Computed values

Calculations on Ti2FeCu (P4/mmm) with r2SCAN yield an elastic stiffness constant C13 of 139.6 GPa, an elastic stiffness constant C33 of 213.0 GPa, an elastic stiffness constant C44 of 59.54 GPa, a νH of 0.342, a polycrystalline longitudinal sound velocity of 6.163 km/s and a polycrystalline transverse sound velocity of 3.022 km/s.

With HSE06, we obtain for LiCdBN2 (I-4m2) an elastic stiffness constant C13 of 69.72 GPa, an elastic stiffness constant C33 of 155.1 GPa, an elastic stiffness constant C44 of 12.05 GPa, a νH of 0.380, a polycrystalline longitudinal sound velocity of 5.585 km/s and a polycrystalline transverse sound velocity of 2.460 km/s.

With PBEsol, we obtain for Na2BeGeP2 (P3m1, trigonal) an elastic stiffness constant C13 of 12.71 GPa, an elastic stiffness constant C33 of 64.30 GPa, an elastic stiffness constant C44 of 8.62 GPa, a 50th-percentile optical transition energy of 3.486 eV and a νH of 0.276.

Calculations on Fe6GaTl (P4/mmm) with r2SCAN yield an elastic stiffness constant C13 of 122.1 GPa, an elastic stiffness constant C33 of 168.9 GPa, an elastic stiffness constant C44 of 102.4 GPa, a max. atomic spin moment ms of 2.752 μ_B and a νH of 0.341.

Calculations on Au3VS3Te (R3m, rhombohedral) with PBEsol yield an elastic stiffness constant C13 of 28.30 GPa, an elastic stiffness constant C33 of 48.23 GPa, an elastic stiffness constant C44 of 21.14 GPa, a νH of 0.295, a polycrystalline longitudinal sound velocity of 2.947 km/s and a polycrystalline transverse sound velocity of 1.588 km/s.

With PBEsol, we obtain for MnCo2Fe9 (P4/mmm, tetragonal) (remark: doubtful) an elastic stiffness constant C13 of 156.2 GPa, an elastic stiffness constant C33 of 325.0 GPa, an elastic stiffness constant C44 of 209.3 GPa, a max. atomic spin moment ms of 1.956 μ_B, a νH of 0.222 and a polycrystalline longitudinal sound velocity of 6.766 km/s.

With PBEsol, we obtain for tin(II) telluride (P6_3/mmc, hexagonal) (on the lattice of PbTe) an elastic stiffness constant C13 of 27.38 GPa, an elastic stiffness constant C33 of 64.25 GPa, an elastic stiffness constant C44 of 30.37 GPa, a νH of 0.261, a polycrystalline longitudinal sound velocity of 3.062 km/s and a polycrystalline transverse sound velocity of 1.742 km/s. In the lab, unstrained SnTe (Fm-3m) shows a Poisson's ratio of 0.267 (isotropic average of measured elastic constants), a longitudinal speed of sound of 3.23 km/s (298 K) and a transverse speed of sound of 1838 m/s.

With LDA, we obtain for Rb2InH5 (P4/mmm, tetragonal) an elastic stiffness constant C13 of 12.07 GPa, an elastic stiffness constant C33 of 63.97 GPa, an elastic stiffness constant C44 of 16.02 GPa, a νH of 0.228, a polycrystalline longitudinal sound velocity of 3.315 km/s and a polycrystalline transverse sound velocity of 1.969 km/s.

With r2SCAN, we obtain for CdHg2ZnTe4 (P-4m2, tetragonal) an elastic stiffness constant C13 of 36.01 GPa, an elastic stiffness constant C33 of 55.52 GPa, an elastic stiffness constant C44 of 21.74 GPa, a νH of 0.334, a polycrystalline longitudinal sound velocity of 3.069 km/s and a polycrystalline transverse sound velocity of 1.532 km/s.

With r²SCAN+D3(BJ), we obtain for Hf3S5Te (P31m) an elastic stiffness constant C13 of 6.44 GPa, an elastic stiffness constant C33 of 29.32 GPa, an elastic stiffness constant C44 of 8.19 GPa and a νH of 0.214.

With r2SCAN, we obtain for RhBO3 (R-3c) an elastic stiffness constant C13 of 162.2 GPa, an elastic stiffness constant C33 of 249.2 GPa, an elastic stiffness constant C44 of 132.3 GPa, a νH of 0.281, a polycrystalline longitudinal sound velocity of 8.062 km/s and a polycrystalline transverse sound velocity of 4.448 km/s.

Calculations on Hf2MoPt (P4/mmm) with optB88-vdW yield an elastic stiffness constant C13 of 114.8 GPa, an elastic stiffness constant C33 of 285.9 GPa, an elastic stiffness constant C44 of 58.43 GPa, a νH of 0.333, a polycrystalline longitudinal sound velocity of 4.215 km/s and a polycrystalline transverse sound velocity of 2.108 km/s.

With HSE06, we obtain for HfFeIr2 (P4/mmm, tetragonal) (remark: doubtful: the cell isn't fully relaxed) an elastic stiffness constant C13 of 201.7 GPa, an elastic stiffness constant C33 of 366.2 GPa, an elastic stiffness constant C44 of 28.95 GPa, a max. atomic spin moment ms of 3.565 μ_B, a νH of 0.437 and a polycrystalline longitudinal sound velocity of 4.002 km/s.

Calculations on GdCu2Al3 (P6/mmm, hexagonal) with PBEsol yield an elastic stiffness constant C13 of 63.56 GPa, an elastic stiffness constant C33 of 211.6 GPa, an elastic stiffness constant C44 of 82.46 GPa, a max. atomic spin moment ms of 7.001 μ_B, a νH of 0.217 and a polycrystalline longitudinal sound velocity of 5.710 km/s.

Calculations on Ta2V (I4/mmm, tetragonal) with HSE12 yield an elastic stiffness constant C13 of 168.7 GPa, an elastic stiffness constant C33 of 272.7 GPa, an elastic stiffness constant C44 of 35.87 GPa, a νH of 0.432, a polycrystalline longitudinal sound velocity of 4.174 km/s and a polycrystalline transverse sound velocity of 1.446 km/s.

Calculations on Ni2CoAl4 (P4/mmm) with PBEsol yield an elastic stiffness constant C13 of 121.7 GPa, an elastic stiffness constant C33 of 222.2 GPa, an elastic stiffness constant C44 of 93.22 GPa, a max. atomic spin moment ms of 0.407 μ_B, a νH of 0.290 and a polycrystalline longitudinal sound velocity of 6.849 km/s.